Calculated properties

Crystal	Symmetry	measured	Functional	Formation energy [eV per atom]
Ni2AlB2	Cmmm	-	r2SCAN meta-GGA	-0.23
In3Sn2Mo2S4	R-3m	-	r²SCAN+rVV10	-0.51
Na2MgSc4Si8O24	C2/m	-	r2SCAN meta-GGA	-3.18
Cu2AuGa8	P4/mmm	-	r2SCAN meta-GGA	-0.07
LiNb6Ir	Pm-3	-	r2SCAN meta-GGA	-0.09
HfBeGe	P63/mmc	-	r2SCAN meta-GGA	-0.58
FeCr(BO3)2	R-3	-	r²SCAN+U	-2.37
AgHg2GaS4	I-42m	-	r2SCAN meta-GGA	-0.42
Cs3CoO4	P213	-	r²SCAN+U	-1.31
Zn2NI	Pbca	-	r²SCAN+rVV10	-0.34
Li2ScAg11B4	P-3m1	-	DFT (PBEsol)	-0.15
Li24B3As3(PO4)8	P321	-	r²SCAN+rVV10	-2.32
Na3V5O12	Ia-3d	-	r²SCAN+U	-2.46
Sr3La2Al2O7(O2)2	C2/c	-	r2SCAN meta-GGA	-3.02
Mo4OsSi3	I4/mcm	-	r2SCAN meta-GGA	-0.31
HoCr6Ge4C	R-3m	-	r2SCAN meta-GGA	-0.18
Au2SiO3	Cmcm	-	HSE06 hybrid DFT	-1.28
cubic Mg2Sn	-	formation enthalpy -18.3 kcal/mol (298 K)	r²SCANh	-0.28
Na2InAlSn4	P21	-	r²SCAN+rVV10	-0.18
KBa2Ag3Te6	Pmmn	-	r²SCAN+rVV10	-0.96
MoReO6	Fm-3m	-	r²SCAN+U	-1.86
SnNb6Se8	P-3	-	r2SCAN meta-GGA	-0.90
cubic BN	-	formation enthalpy -266.9 kJ/mol, or -1.383 eV/atom (powder, 298.15 K, fluorine bomb calorimetry)	HSE06 hybrid DFT	-1.29
Bi(IO3)(SO4)	P21/c	-	r²SCAN+rVV10	-1.11
TlCoAsO4	P21	-	r²SCAN+U	-1.38
NbSiO3N	Ima2	-	HSE06 hybrid DFT	-2.23
CuAlGeSiAs4	I-4	-	HSE06 hybrid DFT	-0.23
Na3Cu2AuO6	C2/m	-	r²SCAN+U	-1.06
SrCuB3As	I4/mmm	-	r2SCAN meta-GGA	-0.54
DyBiO2Cl2	Pmma	-	HSE06 hybrid DFT	-2.24
LiZnSn	F-43m	-	r²SCAN+rVV10	-0.22
Cu2Te	P-3m1	Cu2Te (phase not stated): formation enthalpy -10 kcal/mol (298 K)	r²SCAN+D4	0.26